First-principles data

compound; space group; system; method; remark; result; experimental value
AgCu2Sn; Cmcm; -; MACE-MPA-0 (machine-learned potential); -; "polycrystalline shear modulus in the Voigt-Reuss-Hill approximation 17.74 GPa; aggregate Young's modulus Y (VRH) 49.82 GPa"; -
TiGeO4; Cmmm; (010) surface, 12.9 Å film; revPBE; doubtful: it includes the strain energy of another functional's geometry; surface energy 0.5 J m⁻²; -
Be3Ni; I4/mmm; (100) surface, 6.3 Å film; PBE; -; WF 4.7 eV; -
α-GeSe; Pnma; sheet, 2 layers; HSE06@PBE; -; ionization energy 4.8 eV; GeSe (orthorhombic (GeS-type, Pnma)): ionisation energy = 5.47 eV (photoemission)
Pb3SSe2; P-3m1, #164; (11-20) surface, 4.3 Å film; PBEsol; doubtful: it includes the strain energy of another functional's geometry; surface energy 0.3 J m⁻²; -
In2GaAlAs4; Cm, #8; (010) surface, 4.2 Å film; r2SCAN; doubtful: it includes the strain energy of another functional's geometry; surface energy 0.5 J m⁻²; -
Si2Ge2H; -; sheet, with F for the outermost H; LDA; -; computed lowest direct band-gap energy E_dir 0.591 eV; -
V3TaNb2C6; P-6, #174; -; LDA; doubtful: it includes the strain energy of another functional's geometry; ΔE_mix vs. P-6 VTaC2 and P-6 VNbC2 1.926 meV/atom; -
SnGeSb4Te8; C2/m, #12; 2D form, 1 layer; LDA; -; CBM depth below vacuum 4.4 eV; -
rutile vanadium(IV) oxide; -; -; PBEsol; -; ΔE_f -2.4 eV per atom; formation enthalpy = -713 kJ/mol (tetragonal)
LiAgTe; F-43m, #216; (110) surface, 6.9 Å film; PBE+D3(BJ); doubtful: it includes the strain energy of another functional's geometry; surface energy 0.5 J m⁻²; -
monoclinic triiron tetraselenide; C2/m, #12; -; PBE; -; magnetization M 0.6 Bohr magnetons per atom; saturation moment per atom = 0.1671 μB (powder, experimental value quoted from Tewari 2020)
Bi4SeS5; P2_1/m, #11; -; PBE; -; computed bandgap 1.1 eV; -
MgSnGe2O4; Amm2, #38; -; r2SCAN; doubtful: it includes the strain energy of another functional's geometry; ΔE_mix vs. Amm2 MgSn3O4 and Amm2 MgGe3O4 25.93 meV/atom; -
TiNbMo2; Imm2; -; PBEsol; -; ΔE_f -0.1 eV per atom; -
Co2P; Pnma; (001) surface, 13.1 Å film; PBE+rVV10L; -; computed bandgap 0.0 eV; -